Calculated properties

Q: What does PET-MAD-S 1.6+D3(BJ) (machine-learned potential) give for InAlGa2TeSe3 (Cm) (+0.8% biaxial strain in the (100) plane) (remark: without LO-TO splitting)?
A: The maximum zone-center phonon frequency (no LO-TO splitting) is 374 cm⁻¹.

Q: What does r2SCAN give for ordered GaP0.25Sb0.75 (R3m, No. 160) (remark: without LO-TO splitting)?
A: The maximum zone-center phonon frequency (no LO-TO splitting) is 345 cm⁻¹.

Q: What does HISS give for PtAg3 (Pm-3m, No. 221) (remark: without LO-TO splitting)?
A: The maximum zone-center phonon frequency (no LO-TO splitting) is 174 cm⁻¹.

Q: What does HSE06 give for Ba2ZnGa (P4/mmm, No. 123) (remark: without LO-TO splitting)?
A: The maximum zone-center phonon frequency (no LO-TO splitting) is 102 cm⁻¹.

Task: estimate the PBEsol result for PbZn3S4 (P-43m, No. 215) (remark: without LO-TO splitting).
Answer: maximum zone-center phonon frequency (no LO-TO splitting) 299 cm⁻¹

Task: estimate the r2SCAN result for CrGe (chromium monogermanide) (P2_13, No. 198) ((001) in-plane biaxial strain of +1%) (remark: without LO-TO splitting).
Answer: maximum zone-center phonon frequency (no LO-TO splitting) 300 cm⁻¹

Q: What does PBEsol give for Ga5AlP6 (C222, No. 21) (remark: without LO-TO splitting)?
A: The maximum zone-center phonon frequency (no LO-TO splitting) is 441 cm⁻¹.

Measurements on BeTe (F-43m) find a highest zone-centre phonon of 461 cm⁻¹ (film, Raman scattering).
Task: estimate the PBEsol result for BeTe (beryllium telluride) (P4_2/mnm, No. 136) (+2% uniaxial deformation along [110], cell otherwise fixed) (remark: without LO-TO splitting).
Answer: maximum zone-center phonon frequency (no LO-TO splitting) 501 cm⁻¹

Q: What does r2SCAN give for In4SnS3 (I4/mmm, No. 139) (keeping the In4GeS3 lattice) (remark: without LO-TO splitting)?
A: The maximum zone-center phonon frequency (no LO-TO splitting) is 220 cm⁻¹.

Q: What does r2SCAN give for ZnIn4N4S (R3m, No. 160) ((0001) in-plane biaxial strain of -1%) (remark: without LO-TO splitting)?
A: The maximum zone-center phonon frequency (no LO-TO splitting) is 608 cm⁻¹.

Measurements on unstrained InNbO4 (P2/c) find a highest zone-centre phonon of 817 cm⁻¹ (powder, Raman spectroscopy).
Task: estimate the PBEsol result for InNbO4 (indium orthoniobate) (Pnc2, No. 30) ((001) in-plane biaxial strain of +2.4%) (remark: without LO-TO splitting).
Answer: maximum zone-center phonon frequency (no LO-TO splitting) 800 cm⁻¹

When unstrained MgWO4 (wolframite, P2/c) is measured, the highest zone-centre phonon is 916.8 cm⁻¹ (single crystal, Raman scattering).
Task: estimate the r2SCAN result for wolframite-type magnesium wolframate (P2/c, No. 13) ((001) in-plane biaxial strain of +0.8%) (remark: without LO-TO splitting).
Answer: maximum zone-center phonon frequency (no LO-TO splitting) 914 cm⁻¹

Task: estimate the PET-OMAD-S+D3(BJ) (machine-learned potential) result for InGa5Te3Se3 (Cm, No. 8) (uniaxially strained by +2% along [010]) (remark: without LO-TO splitting).
Answer: maximum zone-center phonon frequency (no LO-TO splitting) 287 cm⁻¹

Task: estimate the HSE06+D3 result for InSiTe3 (P-31m) (-0.8% uniaxial strain along [1-100]) (remark: without LO-TO splitting).
Answer: maximum zone-center phonon frequency (no LO-TO splitting) 500 cm⁻¹

Q: What does r2SCAN give for Sc8Zr2MgZn (I4/mmm, No. 139) (remark: without LO-TO splitting)?
A: The maximum zone-center phonon frequency (no LO-TO splitting) is 291 cm⁻¹.

Task: estimate the r2SCAN result for Mg2SiGeSb4 (I-4, No. 82) (remark: without LO-TO splitting).
Answer: maximum zone-center phonon frequency (no LO-TO splitting) 331 cm⁻¹

Q: What does PBEsol give for Al3BN4 (P-43m, No. 215) ((110) in-plane biaxial strain of +0.5%) (remark: without LO-TO splitting)?
A: The maximum zone-center phonon frequency (no LO-TO splitting) is 755 cm⁻¹.

Task: estimate the BEEF-vdW result for Pb2SnSSe2 (P-3m1) (+1% biaxial strain in the (10-10) plane) (remark: without LO-TO splitting).
Answer: maximum zone-center phonon frequency (no LO-TO splitting) 191 cm⁻¹

Q: What does AM05 give for Ru2CuAl (P4/mmm, No. 123) (remark: without LO-TO splitting)?
A: The maximum zone-center phonon frequency (no LO-TO splitting) is 358 cm⁻¹.

Q: What does r2SCAN give for Lu2BiPO6 (R3m, No. 160) (remark: without LO-TO splitting)?
A: The maximum zone-center phonon frequency (no LO-TO splitting) is 808 cm⁻¹.

Task: estimate the r2SCAN result for SrYAl4 (F-43m) (+0.5% biaxial strain in the (110) plane) (remark: without LO-TO splitting).
Answer: maximum zone-center phonon frequency (no LO-TO splitting) 341 cm⁻¹

Task: estimate the PBEsol result for LaYMn2Os2P4 (C222) (remark: without LO-TO splitting).
Answer: maximum zone-center phonon frequency (no LO-TO splitting) 462 cm⁻¹

Task: estimate the PBEsol result for Ba2La4SO7 (R3m) (+1.5% biaxial strain in the (0001) plane) (remark: without LO-TO splitting).
Answer: maximum zone-center phonon frequency (no LO-TO splitting) 445 cm⁻¹

Q: What does PBEsol give for Ca2OTe (P4/nmm, No. 129) (remark: without LO-TO splitting)?
A: The maximum zone-center phonon frequency (no LO-TO splitting) is 419 cm⁻¹.

Task: estimate the PET-OMat-S (machine-learned potential) result for Ru2AgCu3 (Amm2, No. 38) (at a pressure of 6 GPa) (remark: without LO-TO splitting).
Answer: maximum zone-center phonon frequency (no LO-TO splitting) 243 cm⁻¹

Task: estimate the PBEsol result for SrTa2Pt2 (I4/mmm, No. 139) (remark: without LO-TO splitting).
Answer: maximum zone-center phonon frequency (no LO-TO splitting) 183 cm⁻¹

Task: estimate the r2SCAN result for CoB2 (cobalt diboride) (P6_3/mmc, No. 194) (keeping the RuB2 lattice) (remark: without LO-TO splitting).
Answer: maximum zone-center phonon frequency (no LO-TO splitting) 613 cm⁻¹

Q: What does r2SCAN give for Au2AgIn2Sn (P-4m2) (-1.5% biaxial strain in the (001) plane) (remark: without LO-TO splitting)?
A: The maximum zone-center phonon frequency (no LO-TO splitting) is 152 cm⁻¹.

Q: What does PBEsol give for RbIn2TlSe4 (P-6m2, No. 187) ((10-10) in-plane biaxial strain of +2%) (remark: without LO-TO splitting)?
A: The maximum zone-center phonon frequency (no LO-TO splitting) is 200 cm⁻¹.

Task: estimate the HSE06 result for gamma''-NbNi3 (I4/mmm, No. 139) (uniaxially strained by +2% along [001]) (remark: without LO-TO splitting).
Answer: maximum zone-center phonon frequency (no LO-TO splitting) 255 cm⁻¹

Q: What does PBEsol give for NbNiCuAl (F-43m) (remark: without LO-TO splitting)?
A: The maximum zone-center phonon frequency (no LO-TO splitting) is 290 cm⁻¹.

Q: What does HSE06 give for SnPbSi2O8 (Cmm2, No. 35) (remark: without LO-TO splitting)?
A: The maximum zone-center phonon frequency (no LO-TO splitting) is 858 cm⁻¹.